First-principles data

[GGA-PBEsol] CdGa2S4 (cadmium gallium sulfide) (Fd-3m, no. 227), ε_[001] = +2.4%, uniaxial: volume = 20.0 Å^3/atom [measured: unstrained CdGa2S4 (I-4): volume = 22.37 Å³/atom (diffraction)]
[GGA-PBEsol] Hg2AsCl (P3m1, no. 156): volume = 29.8 Å^3/atom
[GGA-PBEsol] Na3PS4 (sodium tetrathiophosphate) (I-43m, no. 217), ε_[111] = +3%, uniaxial: volume = 20.8 Å^3/atom [measured: unstrained Na3PS4 (P-421c): volume = 21.44 Å³/atom (300 K, diffraction)]
[r²SCAN] WMo3Si8 (C2/m), -1.6% biaxial strain in the (001) plane: volume = 13.1 Å^3/atom
[GGA-PBE] InGaNAs (R3m, no. 160): volume = 19.6 Å^3/atom
[GGA-PBE] K2As2SnS6 (P-3, no. 147): volume = 27.0 Å^3/atom [measured: volume = 25.59 Å³/atom (293 K, diffraction)]
[GGA-PBEsol] Sr2ZrTiO6 (P4/mmm, no. 123): volume = 12.9 Å^3/atom
[MEAM (force field)] Fe3Co (Cmmm), +0.75% uniaxial strain along [001]: volume = 11.6 Å^3/atom
[SevenNet-0+D3(BJ) (machine-learned potential)] Sb4OSe4Te (Cm, no. 8), biaxial ε_∥ = -1%, (100) plane: volume = 26.5 Å^3/atom
[MACE-MPA-0 (machine-learned potential)] Al2Sc5N7 (I-4m2, no. 119): volume = 13.4 Å^3/atom
[PET-OMat-S (machine-learned potential)] Pt3NiGeSi3 (Pm, no. 6), 16 GPa: volume = 13.8 Å^3/atom
[GGA-PBEsol] WTiO4 (P-421m, no. 113), biaxial ε_∥ = +1.5%, (001) plane: volume = 11.0 Å^3/atom
[GGA-PBE] KAuZrS3 (Cmcm, no. 63): volume = 23.6 Å^3/atom
[PET-MAD-S 1.6 (machine-learned potential)] In5P4As (Imm2, no. 44): volume = 26.2 Å^3/atom
[GGA-PBE] HgZn3Te4 (P3m1, no. 156): volume = 31.3 Å^3/atom
[EAM (force field)] Ta (elemental tantalum) (Fm-3m, no. 225): volume = 18.3 Å^3/atom [measured: Ta (P-421m): volume = 18.41 Å³/atom (diffraction)]